{"formula": "O6Si2Sn", "sg": "C222, #21", "case": "+4.5% (001) biaxial strain, out-of-plane dimension fixed", "xc": "HSE06@PBE", "theoretical bandgap [eV]": 4.73}
{"formula": "BRe3", "sg": "Cmcm, #63", "case": "-0.5% (001) biaxial strain", "experiment": "unstrained BRe3 (Cmcm): volume = 12.21 Å³/atom (diffraction)", "xc": "DFT (PBEsol)", "mean atomic volume [A^3/atom]": 12.2}
{"formula": "BaSnO2", "sg": "R3m", "xc": "SevenNet-0 (machine-learned potential)", "mean atomic volume [A^3/atom]": 21.9}
{"formula": "Al5Co", "sg": "P4/mmm, #123", "xc": "EAM (force field)", "lowest q = 0 optical phonon frequency ν_opt (minus sign if imaginary) [cm^-1]": 85.49}
{"formula": "tetranickel nitride", "sg": "Pm-3m, #221", "case": "-1% (110) biaxial strain", "xc": "MACE-MPA-0 (machine-learned potential)", "ΔE vs. the undeformed cell [meV atom⁻¹]": 1.987, "average in-plane stress (tensile positive) [GPa]": -3.214}
{"formula": "SrYGaO4", "sg": "I4mm", "xc": "DFT (PBE)", "mean atomic volume [A^3/atom]": 12.9}
{"formula": "Ta2CSi", "sg": "R-3m", "xc": "revPBE", "formation energy [eV per atom]": -0.38}
{"formula": "S4Sn3Zn", "sg": "P3m1, #156", "xc": "MACE-MPA-0 (machine-learned potential)", "remark": "without LO-TO splitting", "top zone-centre optical mode [cm^-1]": 298}